Computed values

Within DFT-PBEsol, Ti3W (Fm-3m, #225) is found to have a volumetric mass density of 8.554 g/cm³, a mean NN distance of 2.743 Å, a lattice parameter a of 6.335 Å, an average distance from W to its 8 nearest neighbors of 2.743 Å and an average distance from Ti to its 8 nearest neighbors of 2.743 Å.

TaNb2P3 (P-6m2, #187) was studied in DFT-r2SCAN, where its N(E) within ~0.2 eV of E_F equals 0.181 states/eV per atom.

Within DFT-PBEsol, the (11-20) Cd5S3SeTe surface (R3m, #160) (6.4 Å film) is found to have an ionization potential of 5.64 eV.

Within PET-MAD-S 1.6 (machine-learned potential), the (11-20) Ga2SiTe surface (P3m1, #156) (8.3 Å film) is found to have an E_surf of 0.62 J m-2.

Within DFT-PBE, Zn2InAlGa2O8 (Cm, #8) is found to have a volumetric mass density of 5.651 g/cm³, a mean NN distance of 1.960 Å, a lattice parameter a of 17.43 Å, a lattice parameter b of 3.253 Å, a lattice constant c of 5.633 Å and a β angle of the conventional unit cell of 96.49 degrees.

the (010) Ni2Ge surface (Pnma, #62) (3.8 Å film) was studied in DFT-PBEsol, where its mean NN distance equals 2.393 Å, its z_max − z_min of the slab's atomic positions equals 2.198 Å and its smallest interatomic separation equals 2.356 Å.

Br replacing Te in SnPtS2Te2 (P2/m, #10) (25% Br) was studied in DFT (LDA), where its N(E) within ~0.4 eV of E_F equals 0.340 states/eV per atom.

Within DFT-PBE, Y3Ni2PdAl3 (P-6, #174) is found to have a N(E) within ~0.4 eV of E_F of 0.711 states/eV per atom and an alloy formation enthalpy from the P-62m parent compounds YPdAl and YNiAl of -7.032 meV per atom.

Within SevenNet-0 (machine-learned potential), the (11-20) Li2FCl surface (P3m1, #156) (7.1 Å film) is found to have an E_surf of 0.09 J m-2.

rhombohedral Bi2Se3 (R-3m) was studied in PBE+D3(BJ), where its volume per atom equals 28.2 Å^3/atom. Experimentally, Bi2Se3 (R-3m) has a volume of 28.38 Å³/atom (diffraction).

Within SevenNet-0 (machine-learned potential), TiCoCuAl (P4mm) is found to have a volume per atom of 13.1 Å^3/atom.

Within DFT (LDA), Ga replacing Ge (next to 2 Ge and 2 Si) in Ge2Si4C (Cm, #8) (25% Ga) is found to have a N(E) within ~0.4 eV of E_F of 0.122 states/eV per atom.

Within DFT-r2SCAN, cubic perovskite CaRuO3 is found to have a N(E) within ~0.4 eV of E_F of 0.252 states/eV per atom, a spin polarisation near the Fermi level of -60.03 %, a maximum zone-centre vibrational frequency of the computational cell of 762.1 1/cm and a maximum local spin moment of 1.127 μB.

Within PBEsol+D3(BJ), a sheet of Bi2Te3 (R-3m) (2 layers) is found to have an ionization potential of 4.95 eV. Experimentally, Bi2Te3 (R-3m) has an ionisation energy of 5.3 eV (photoemission threshold).

chalcopyrite MgSiN2 was studied in HSE06@PBE, where its calculated E_gap equals 4.76 eV. Measurements on MgSiN2 (Pna21) find a band gap of 5.6 eV (X-ray emission and absorption).

Within DFT-r2SCAN, CaZrSi2 (Amm2) is found to have a DOS(E_F) of 0.421 states/eV per atom and an avg. Fermi velocity v_F of 4.577 10⁵ m/s.